Simulation summary

Formula, Space group, Case, Method, Remark, Result, lab value
K2Hg3Sn2S8, No. 41, -, revPBE+D3, -, V/N 27 Å3/atom, "volume 27.20 Å³/atom (293 K, diffraction)"
Bi4Ge3O12, I-43d, -, HSE06, -, heat of formation -1.5 eV/atom, -
NaMgF3, Pnma, -, r2SCAN+D3, -, compression modulus 81 GPa, "bulk modulus 75.7 GPa (orthorhombic perovskite, 298 K, adiabatic, isotropic average)"
Sc5Ge3, No. 193, at the r2SCAN geometry, RPA, -, atomisation energy per atom 4.80 eV/atom, -
gallium(III) chloride, No. 12, -, vdW-DF-cx, -, V/N 30 Å3/atom, volume 29.31 Å³/atom (diffraction)
LaCoGe3, No. 107, -, MS2, -, net magnetization 0.0 μ_B/atom, -
Na6Si3OS8, P21/c, -, r2SCAN+rVV10, -, V/N 21 Å3/atom, -
MgCr2O4, Cmcm, -, r2SCAN0, -, V/N 9 Å3/atom, MgCr2O4 (Fd-3m): volume 10.33 Å³/atom (diffraction)
half-Heusler TiNiSn, F-43m, -, LAK, -, lattice parameter along the a axis 5.996 Å, a = 5.937 Å (diffraction)
Zn2In2S5, No. 160, -, r2SCAN+D4, -, V/N 22 Å3/atom, volume 22.00 Å³/atom (diffraction)
chalcopyrite cadmium tin arsenide, -, -, GGA-PBEsol, -, longitudinal acoustic velocity (vL) 3.92 km s⁻¹; shear-wave speed 2.07 km s⁻¹; θ_Debye 225 K, "transverse speed of sound 2.06 km/s, Debye temperature 234 K (from data near 4 K, thermal conductivity)"
Co3Al2Si3O12 garnet, -, -, revPBE, -, polycrystalline shear modulus G 70.2 GPa; isotropic Young's modulus 179 GPa; aggregate Poisson's ratio 0.275; elastic stiffness coefficient c11 228 GPa; elastic stiffness coefficient c12 84.6 GPa; elastic stiffness coefficient c13 84.6 GPa, -
cubic boron nitride, -, -, r²SCAN, -, compression modulus 389 GPa, "bulk modulus 400 GPa (zinc blende, 300 K)"
ZnS2, Pa-3, -, HSE06+D3, -, V/N 17 Å3/atom, -
PbO, P4/nmm, -, r2SCAN+rVV10, -, lattice parameter along the a axis 3.978 Å; c-axis lattice parameter 5.012 Å, "a = 3.986, c = 5.011 Å (litharge)"
CdMoTeO6, P-421m, on the r2SCAN+rVV10 structure, "r2SCAN+rVV10 with independent particles and HSE06's gap, where absorption reaches 1 per μm", "by direct transitions alone, 0.08 eV above the indirect gap", computed optical energy gap 4.41 eV, band gap 3.59 eV (tetragonal)
braunite Mn7SiO12, -, -, r2SCAN+rVV10, -, polycrystalline shear modulus G 71.4 GPa; isotropic Young's modulus 191 GPa; aggregate Poisson's ratio 0.336; elastic stiffness coefficient c11 284 GPa; elastic stiffness coefficient c12 139 GPa; elastic stiffness coefficient c13 145 GPa, -
magnesium aluminum oxide spinel, -, -, MS2, -, polycrystalline shear modulus G 105 GPa; isotropic Young's modulus 268 GPa; aggregate Poisson's ratio 0.277; elastic stiffness coefficient c11 281 GPa; elastic stiffness coefficient c12 160 GPa; elastic stiffness coefficient c13 160 GPa, "shear modulus 108.3 GPa (spinel, single crystal, 298 K, natural crystal, isotropic Hashin-Shtrikman average of single-crystal constants, rectangular parallelepiped resonance), Young's modulus 250 GPa (ceramic), Poisson's ratio 0.26 (spinel, ceramic, Raytran spinel), C11 279 GPa (cubic, single crystal), C12 153 GPa (spinel, single crystal, 298 K)"
CdSb-type zinc monoantimonide, -, -, SCAN, -, compression modulus 56 GPa, "bulk modulus 54.75 GPa (single crystal, 300 K, Hill average of ultrasonic elastic constants)"
alpha-Al2O3, R-3c, -, r²SCAN, -, V/N 9 Å3/atom, volume 8.49 Å³/atom (diffraction)
monoclinic zinc tungstate, -, -, r²SCAN, -, V/N 11 Å3/atom, volume 11.03 Å³/atom (diffraction)
cubic strontium germanate, -, -, B3LYP, "of the electrons alone, at long wavelengths", refractive index 2.04; birefringence 0.000, -
PbCu2O2, No. 15, -, "r2SCAN+rVV10, corrected for spin-orbit coupling", -, heat of formation -0.8 eV/atom, -
L12 Cu3Au, Pm-3m, -, PBE0, -, heat of formation -0.1 eV/atom, "formation enthalpy -26.8 kJ/mol, or -0.0694 eV/atom (L12)"
spinel ZFO, -, -, r2SCAN+D4, with HSE06's ε∞, ω_max(Γ) with LO-TO splitting 643 1/cm, -
B2 IrAl, No. 221, -, r²SCAN, -, lattice parameter along the a axis 2.991 Å, "a = 2.988 Å (polycrystal, X-ray diffraction)"
wurtz-stannite AgCd2GaS4, -, at the r2SCAN geometry, PBE0, -, computed smallest valence-to-conduction band separation at the same k-point 2.88 eV, "optical gap 2.15 eV (orthorhombic, 300 K)"
rhodium triarsenide, No. 204, -, BEEF-vdW, -, V/N 20 Å3/atom, volume 18.86 Å³/atom (diffraction)
orthorhombic antimony sulfide, -, -, r²SCAN, -, ω_max(Γ) with LO-TO splitting 350 1/cm, -
LiEuPSe4, Ama2, -, r2SCANh, -, lattice parameter along the a axis 9.823 Å; length of lattice vector b 9.939 Å; c-axis lattice parameter 7.507 Å, "a = 10.559, b = 10.415, c = 6.492 Å (crystal structure refinement, on the paper's own axes)"
rock-salt cesium hydride, No. 225, -, rVV10, -, computed smallest valence-to-conduction band separation at the same k-point 2.06 eV, band gap 4.4 eV (at zero pressure)
orthorhombic germanium monoselenide, -, based on the r²SCAN-rVV10 crystal structure, HSE06, -, computed E_gap 1.4 eV, "band gap 1.0 eV (single crystal, optical absorption)"